Computed values

Task: estimate the DFT-PBE result for Be5Zn in P6/mmm.
Answer: volume 9.4 Å³ per atom

Task: estimate the PBE+D3(BJ) result for ordered ZrS₁.₂₅Se₀.₇₅ in P3m1.
Answer: volume 22.6 Å³ per atom

When unstrained MgI2 (P-3m1) is measured, the volume is 34.18 Å³/atom (150 K, diffraction).
Task: estimate the PET-OMat-S+D3(BJ) (machine-learned potential) result for MgI₂ in R-3m (-1.5% equibiaxial strain in (0001)).
Answer: volume 32.7 Å³ per atom

Experiment gives Li2NiW2O8 (triclinic, P-1) a = 4.904, b = 5.597, c = 5.836 Å (300 K, powder XRD refinement, on the paper's own axes).
Task: estimate the DFT-PBE result for Li2NiW2O8 in P-1 (+1% biaxial strain in the (010) plane).
Answer: lattice constant a 5.005 Å, lattice constant b 5.624 Å, lattice constant c 5.943 Å, density 6.762 g/cm³, mean distance to the nearest neighbour 1.897 Å and shortest distance from W to its first shell of neighbours 1.793 Å

Experiment gives NiO (R-3m) an ordered moment of 2 μB (rhombohedral, for Ni, neutron diffraction).
Task: estimate the PBE+U result for NiO in R-3m.
Answer: largest spin moment on one atom 1.750 μB

Task: estimate the DFT-PBE result for SnLa₂O₄ in I4/mmm.
Answer: volume 17.2 Å³ per atom

Task: estimate the Buckingham (force field) result for anatase TiO₂ in I4₁/amd (ε_biax = -3% in the (100) plane, all other strains zero).
Answer: lowest optical phonon at the zone centre (negative if imaginary) 220.7 cm⁻¹

When AgF (Fm-3m) is measured, the volume is 14.89 Å³/atom (diffraction).
Task: estimate the DFT-PBE result for rock-salt AgF.
Answer: volume 15.8 Å³ per atom